Calculated properties

2H-MoTe2 [P63/mmc], sheet, 2 layers | PBE0@PBE | electron affinity χ: 3.3 eV [experiment: MoTe2 (P63/mmc): electron affinity = 4.14 eV (film, 5.6 nm, UPS valence edge combined with the Tauc gap)]
Hf2ZrS6 [No. 12], atomically thin sheet, 1 layer | DFT (PBE) | electron affinity χ: 5.3 eV
4H-carborundum (10-10) surface, 8.0 Å film, hydrogen-capped | PBE+D3(BJ) | electron affinity χ: 2.0 eV
zinc-blende SiGe [F-43m], (110) surface, 9.9 Å film, hydrogen-capped | WC | electron affinity χ: 3.5 eV